According to PBE, CuAl7 in Cmmm, No. 65 has a lattice constant a of 7.870 Å, a lattice constant b of 11.52 Å, a lattice constant c of 2.801 Å, a density of 3.300 g/cm³, a mean distance to the nearest neighbour of 2.739 Å and a shortest distance between two atoms of 2.707 Å.

According to PBE, Zr3MoN4 in P-6m2, No. 187 has a lattice constant a of 3.108 Å, a lattice constant c of 11.05 Å, a density of 7.646 g/cm³, a mean distance to the nearest neighbour of 2.239 Å and a shortest distance between two atoms of 2.203 Å.

According to PBE, a substitutional Cu impurity at the Zn site in MgZnSe2 in R-3m, No. 166 (1 in 7) has a lattice constant a of 3.844 Å, a lattice constant c of 18.79 Å, a mean distance from the doped site to its 6 nearest neighbours of 2.666 Å and a change in volume per atom of -0.657 %.

At the PBE level, SnGeSi8 in Cm, No. 8 shows a lattice constant a of 6.860 Å, a lattice constant b of 3.964 Å, a lattice constant c of 16.40 Å, a density of 3.128 g/cm³, a mean distance to the nearest neighbour of 2.393 Å and a mean distance from Sn to its 4 nearest neighbours of 2.542 Å.

According to PBE, Sc2InAlN4 in Pmmm has a lattice constant a of 3.131 Å, a lattice constant b of 4.519 Å and a lattice constant c of 6.343 Å.

At the PBEsol level, CaAgAs in P-62m, No. 189 shows a lattice constant a of 7.104 Å, a lattice constant c of 4.251 Å, a density of 5.976 g/cm³, a mean distance to the nearest neighbour of 2.797 Å and a mean distance from As to its 9 nearest neighbours of 2.886 Å. Experiment gives CaAgAs (P-62m) a = 7.204, c = 4.27 Å (hexagonal P-62m, powder XRD).

According to PBE, a substitutional Fe impurity at the Ni site in TiNiCuZn in P4mm, No. 99 (25% Fe) has a lattice constant a of 3.012 Å, a lattice constant c of 5.914 Å, a mean distance from the doped site to its 14 nearest neighbours of 2.743 Å and a change in volume per atom of -0.724 %.

According to PBEsol, a substitutional Co impurity at the Li site in LiGeTaO5 in C2/c, No. 15 (1 in 4) has a lattice constant a of 7.629 Å, a lattice constant b of 8.069 Å, a lattice constant c of 7.555 Å, a mean distance from the doped site to its 3 nearest neighbours of 2.021 Å and a change in volume per atom of -0.192 %.

At the PBE level, MgCd2S2Se in P3m1, No. 156 shows a lattice constant a of 4.211 Å, a lattice constant c of 10.28 Å, a density of 4.128 g/cm³, a mean distance to the nearest neighbour of 2.534 Å and a shortest distance between two atoms of 2.459 Å.

According to PBEsol, thortveitite-type magnesium diphosphate has a lattice constant a of 6.447 Å, a lattice constant b of 8.302 Å, a lattice constant c of 4.511 Å and a β of the conventional cell of 103.4 °.

At the PBEsol level, a substitutional Fe impurity at the Ti site (site 1 of 2) in BST50 in Cm, No. 8 (1 in 6) shows a lattice constant a of 5.530 Å, a lattice constant b of 5.529 Å, a lattice constant c of 7.832 Å, a mean distance from the doped site to its 6 nearest neighbours of 1.904 Å and a change in volume per atom of -2.240 %.

At the PBE+D3(BJ) level, a substitutional Br impurity at the S site (next to 3 V) in WVS4 in P-6m2, No. 187 (25% Br) shows a lattice constant a of 3.176 Å, a lattice constant c of 12.26 Å, a mean distance from the doped site to its 3 nearest neighbours of 2.507 Å and a change in volume per atom of 5.265 %.

According to PBEsol, a nanosheet of In2TeSe has a lattice constant a of 4.138 Å, a mean distance to the nearest neighbour of 2.731 Å, a height between the outermost atoms of 5.443 Å and a mean distance from Se to its 3 nearest neighbours of 2.675 Å.

According to PBEsol, Te substituting for Cl in Sr2CrO4Cl in Pbcm (1 in 4) has a lattice constant a of 6.483 Å, a lattice constant b of 7.471 Å, a lattice constant c of 11.37 Å, a mean distance from the doped site to its 18 nearest neighbours of 3.522 Å and a change in volume per atom of 1.026 %.

At the PBE level, SrCaBr4 in R-3m, No. 166 shows a lattice constant a of 5.191 Å and a lattice constant c of 25.19 Å.

At the PBE+D3(BJ) level, HfZrS2Te2 in P3m1 shows a lattice constant a of 3.759 Å and a lattice constant c of 12.44 Å.